DFT results

HSE06 run on Mg2ZnO3 (Cmmm), (010) surface, 12.7 Å film finished: computed Eg (direct) = 4.553 eV
N12-SX run on BaBi2O6 (P-31m), (11-20) surface, 11.2 Å film finished: computed Eg (direct) = 2.821 eV [experiment: bulk BaBi2O6 (P-31m): optical gap = 2.6 eV (diffuse reflectance)]
rVV10 run on RbNaMgO₂, (001)-oriented film, about 9 Å thick (on the ordered crystal's own axes), with K for the outermost Rb finished: computed Eg (direct) = 1.673 eV
HISS run on SnZrS3 (Pnma), (010) surface, 7.4 Å film finished: computed Eg (direct) = 2.616 eV [experiment: bulk SnZrS3 (Pnma): band gap = 1.21 eV (powder, optical measurement)]
LDA run on TlF (Pbcm) finished: computed Eg (direct) = 2.764 eV
HSE06+D3(BJ) run on AsP₃ (#8), free-standing 2D crystal, 3 layers finished: computed Eg (direct) = 1.214 eV
HSE06 run on Ba₂InPbP, (010)-oriented film, about 10 Å thick (on the ordered crystal's own axes), with Al for the outermost In finished: computed Eg (direct) = 0.557 eV
HSE12s run on BaZn₂Sb₂ (11-20) (#164), 9.1 Å film finished: computed Eg (direct) = 1.417 eV
HISS run on GaSF (#160), free-standing 2D crystal, 2 layers finished: computed Eg (direct) = 1.716 eV
HISS+SOC run on Rb₂AgNbS₄, (010)-oriented film, about 14 Å thick finished: computed Eg (direct) = 2.926 eV
EV93 run on Li₂HgSiSe₄ (100) (#121), 11.4 Å film finished: computed Eg (direct) = 1.503 eV
r2SCAN run on Ga₃Al₂N₂Sb₃ (010) (#8), 5.7 Å film finished: computed Eg (direct) = 0.870 eV
HSE06 run on YScN2 (I41/amd), (110) surface, 16.6 Å film finished: computed Eg (direct) = 1.567 eV
HSE12 run on PbSnSTe (P21/m) finished: computed Eg (direct) = 1.006 eV
HSEsol run on barium chromate(VI) (#62), (100) facet, 13.5 Å film finished: computed Eg (direct) = 4.062 eV [experiment: bulk BaCrO4 (Pnma): band gap = 2.63 eV (powder, UV-visible diffuse reflectance)]
HSE06 run on CdHg₃Se₂Te₂ (11-20) (#160), 6.7 Å film finished: computed Eg (direct) = 1.550 eV
TM run on ordered CuTe₀.₅Se₁.₅ (010) (#9), 11.4 Å film finished: computed Eg (direct) = 0.457 eV
AM05 run on Ga₂AlNP₂ (100) (#119), 5.5 Å film finished: computed Eg (direct) = 0.545 eV
PBEsol run on AgInSeTe (11-20) (#160), 4.4 Å film finished: computed Eg (direct) = 1.723 eV
r²SCAN+SOC run on fluorite-type radium difluoride (110), 9.0 Å film finished: computed Eg (direct) = 5.928 eV
HSE06 run on Pb₄SnSeTe₄ (110) (#107), 12.7 Å film finished: computed Eg (direct) = 1.106 eV
HSE06 run on TaGaOCl₄ (#5), free-standing 2D crystal, 3 layers finished: computed Eg (direct) = 3.071 eV, hole conductivity effective mass (directional harmonic mean) = 0.675 mₑ
LDA run on K₂CdGeO₄ (100) (#82), 11.8 Å film finished: computed Eg (direct) = 1.923 eV
HSE06 run on Rb₂TlBr₃ (001) (#71), 14.3 Å film finished: computed Eg (direct) = 4.588 eV